Computed values

Q: What does DFT (LDA) give for a nanosheet of HfSeTe (space group #164) (2-layer stack)?
A: The density of states within about 0.2 eV of the Fermi level is 0.242 states/eV per atom.

Q: What does PBE+D3(BJ) give for Hf₃ZrS₄Se₄ (space group #6)?
A: The hole mass (harmonic mean over directions) is 0.719 m_e.

Q: What does DFT-PBEsol give for a neutral Re-on-Si antisite (6-fold site) in NbReSi (space group P31m) (27-atom cell, from the pure elements) (remark: doubtful: it includes the strain energy of another functional's geometry)?
A: The formation energy is 2.6 eV.

Task: estimate the r2SCAN+rVV10 result for a nanosheet of Sn₂GeSe₆ (space group #12) (2-layer stack).
Answer: electron affinity 5.6 eV

Task: estimate the DFT-HSE06 result for Si.
Answer: calculated band gap 1.2 eV
Measurements on it find a band gap of 1.12 eV (diamond cubic, 300 K, absorptance spectroscopy with Tauc analysis).

Q: What does DFT-r2SCAN give for the (110) surface of HgLi3 (space group Fm-3m) (6.9 Å film)?
A: The density of states within about 0.2 eV of the Fermi level is 0.510 states/eV per atom.

Q: What does PET-MAD-S 1.6+D3(BJ) (machine-learned potential) give for a nanosheet of Bi₂TeSe₂ (space group #12) (2-layer stack)?
A: The cleavage energy is 0.4 J/m2.

Task: estimate the DFT-PBEsol result for Sb_Sn in orthorhombic Ag₃Sn (doped with 25% antimony).
Answer: lattice constant a 4.777 Å, lattice constant b 5.926 Å, lattice constant c 5.162 Å, mean distance from the doped site to its 12 nearest neighbours 2.976 Å and change in volume per atom 0.597 %

Q: What does DFT (LDA) give for neutral Ge_Si (next to 3 Ge and 1 Si) in SiGe (space group #26) (supercell size: 24 atoms, chemical potential limit: Ge-rich)?
A: The formation energy is 0.0 eV.

Q: What does PBE+D3(BJ) give for Nb₂Se₃SBr₄ (space group #8)?
A: The formation energy is -0.9 eV/atom.

Task: estimate the SevenNet-l3i5 (machine-learned potential) result for VPd3Ni2Ge3 (space group Amm2) (remark: doubtful: it relaxed to a cell whose proportions differ from the given one's by over 8%).
Answer: formation energy -0.4 eV/atom

Task: estimate the DFT-PBEsol result for SrCdAl₂Sb (space group #156).
Answer: volume 27 Å³/atom

Task: estimate the DFT-r2SCAN result for C_N in Sr₂NBr (space group #166) (site fraction 1/7).
Answer: substitution energy 3.6 eV

Task: estimate the DFT-PBEsol result for the (100) surface of BAl₂As₂Sb (space group #44) (3.9 Å thick layer).
Answer: electron affinity 3.9 eV

Task: estimate the DFT-PBEsol result for a nanosheet of BiSb₃Te₆.
Answer: electron affinity 4.0 eV

Q: What does DFT-PBEsol give for Ge₂BiSb₃Te₂Se₆ (space group #8)?
A: The volume is 28 Å³/atom.

Task: estimate the DFT-PBEsol result for the (112̄0) surface of CuBi (space group #194) (6.5 Å thick layer).
Answer: surface energy 0.8 J/m2

Task: estimate the DFT-PBE result for the (101̄0) surface of PdAu (space group #166) (6.5 Å thick layer) (remark: doubtful: it includes the strain energy of another functional's geometry).
Answer: surface energy 1.2 J/m2

Task: estimate the DFT-PBEsol result for MgGeO₃ (space group #12).
Answer: electron effective mass 0.31 m_e

Q: What does PBE+D3(BJ) give for WSnS₄ (space group #187)?
A: The lattice constant a is 3.362 Å, the lattice constant c is 11.98 Å, the density is 6.099 g/cm³, the mean distance to the nearest neighbour is 2.501 Å and the mean distance from Sn to its 6 nearest neighbours is 2.545 Å.

Task: estimate the DFT-PBEsol result for Ga₂InAsSb₂ (space group #156).
Answer: density of states within about 0.4 eV of the Fermi level 0.094 states/eV per atom

Q: What does TPSS give for Cs₂PbCdBr₃Cl₃ (space group #47) (remark: doubtful: it includes the strain energy of another functional's geometry)?
A: The energy of mixing from Cs2PbCdBr6 and Cs2PbCdCl6 in the P4/mmm structure is -2.604 meV/atom.

Task: estimate the DFT-PBE result for a (110)-oriented film of MoCoSi (~8 Å thick, indexed on the ordered crystal's axes, outermost Co replaced by Pt).
Answer: mean distance to the nearest neighbour 2.395 Å, height between the outermost atoms 6.212 Å and distance from a replaced site to the nearest atom of the rest of the film 2.392 Å

Q: What does DFT-PBE give for a nanosheet of InSb₃Se₃Te₃?
A: The calculated band gap is 0.5 eV.

Q: What does HSE06@PBE give for thortveitite-type In2Ge2O7 (space group C2/m)?
A: The calculated smallest direct gap is 3.440 eV.
In the lab, In2Ge2O7 (C2/m) shows a band gap of 4.43 eV.

Task: estimate the DFT-r2SCAN result for Sb_Si (site 3 of 3) in Pt₄GeSi₃ (space group #6) (site fraction 1/12) (remark: doubtful: it includes the strain energy of another functional's geometry).
Answer: substitution energy 1.3 eV

Q: What does DFT-PBE give for Hf₃Ti₅Si₈ (space group #6)?
A: The density of states within about 0.4 eV of the Fermi level is 0.360 states/eV per atom.

Task: estimate the rev-vdW-DF2 result for Cl_Se in Mo₂S₃Se (space group #187) (site fraction 1/6) (remark: doubtful).
Answer: lattice constant c 24.97 Å

Task: estimate the DFT (LDA) result for NaMnP (space group #129).
Answer: calculated band gap 0.0 eV

Task: estimate the DFT-PBE result for the (112̄0) surface of GeSi₂C₂Sn (space group #156) (3.5 Å thick layer) (remark: doubtful: it includes the strain energy of another functional's geometry).
Answer: surface energy 0.8 J/m2

Q: What does PBE+D3 give for the (110) surface of chalcopyrite AgGaS₂ (6.1 Å thick layer)?
A: The ionization potential is 6.0 eV.

Q: What does DFT (LDA) give for the (112̄0) surface of Pb₂STe (space group #166) (4.4 Å thick layer)?
A: The electron affinity is 3.5 eV.